First-principles data

PBE+U gives Sr$_{3}$HfMn$_{2}$O$_{9}$ in P$\bar{3}$m1 a formation energy from the elements of -2.87 eV per atom.

DFT-r2SCAN gives In$_{2}$Ag$_{3}$Sn$_{2}$ in C2/m an electronic DOS in a window of about ±0.2 eV centered on the Fermi energy of 0.317 states/eV per atom.

DFT-PBEsol predicts that silicon dioxide in Ima2 (remark: doubtful) has a harmonic mean of the directional hole effective masses of 4.375 mₑ.

DFT (LDA) gives Ge3C2S2 in P3 (+2% biaxial strain in the (0001) plane) an electronic DOS in a window of about ±0.4 eV centered on the Fermi energy of 0.176 states/eV per atom.

SevenNet-l3i5 (machine-learned potential) gives Mg2ZrTiO6 in P4/mmm an elastic modulus C$_{44}$ of 45.15 GPa.

DFT (LDA) predicts that GeBiGaS$_{4}$ in R3m (on the lattice of GeBiSbS4) has a calculated energy band gap of 0.00 eV.

MACE-MPA-0 (machine-learned potential) predicts that CaCoNiBi$_{2}$ in I$\bar{4}$m2 (remark: doubtful: it relaxed to a cell whose proportions differ from the given one's by over 8%; without LO-TO splitting) has a highest-frequency Γ mode without LO–TO splitting of 174 cm-1.

DFT-PBEsol predicts that monoclinic copper germanium sulphide (remark: doubtful: the gap is so narrow that the bands may be crossed or inverted) has a calculated minimum vertical band gap of 0.164 eV. Measurements on it find a band gap of 1.59 eV (exciton photoluminescence).

SevenNet-l3i5 (machine-learned potential) predicts that BaFe2SnO6 in P4/mmm (at 1.5 GPa) has a volume of 12.1 Å^3/atom.

DFT-PBE predicts that GeSn$_{2}$N$_{4}$ in Pm has a calculated energy band gap of 0.42 eV.

PET-OMat-S (machine-learned potential) predicts that In$_{6}$Se$_{7}$ in P2$_{1}$/m has a formation energy from the elements of -0.49 eV per atom.

DFT-HSE06 predicts that a 2D slab of WSSe (-1% biaxial strain in its plane) (remark: doubtful) has a conduction band minimum below the vacuum level of 3.81 eV.